Computed values

We ran BEEF-vdW on orthorhombic TiAlO₃ (space group No. 62) (+4.5% biaxial strain parallel to (001)) and found that its magnetic moment is 0.2 Bohr magnetons per atom. We ran OFR2 on tetragonal CoPtPdCu (space group No. 99) (parallel spins) and found that its magnetic moment is 0.6 Bohr magnetons per atom. When tetragonal iron antimonate (space group No. 109) is calculated with MVS, the magnetic moment is 0.0 Bohr magnetons per atom. We ran TPSS on tetragonal Fe₂ZnSi (space group No. 123) (ε_[001] = +4.5%, uniaxial) and found that its magnetic moment is 0.5 Bohr magnetons per atom. When cubic NbWCo₄ (space group No. 216) is calculated with DFT-PBEsol, the magnetic moment is 0.1 Bohr magnetons per atom. When tetragonal NpPd₂Si₂ (space group No. 139) is calculated with AM05 (remark: not the ground state), the magnetic moment is 0.7 Bohr magnetons per atom. We ran vdW-DF-cx on rhombohedral Fe₆NO (space group No. 148) and found that its magnetic moment is 1.5 Bohr magnetons per atom. When HfCo8 (space group I4/mmm) (spins ferromagnetic) is calculated with DFT-r2SCAN, the magnetic moment is 1.4 Bohr magnetons per atom. When tetragonal Pt₂Ni₃ (space group No. 139) is calculated with HSEsol, the magnetic moment is 0.7 Bohr magnetons per atom. When NiAs-type chromium(II) sulfide (at the lattice parameters of NbS) is calculated with HSE12s, the magnetic moment is 2.0 Bohr magnetons per atom. When tetragonal Gd₂CrO₆ (space group No. 121) is calculated with PBEsol+SOC, the magnetic moment is 1.5 Bohr magnetons per atom. When hexagonal iron germanide is calculated with PBEsol+SOC, the magnetic moment is 0.6 Bohr magnetons per atom. In the lab, FeGe (cubic B20, P213) shows a saturation moment per atom of 0.5 μB.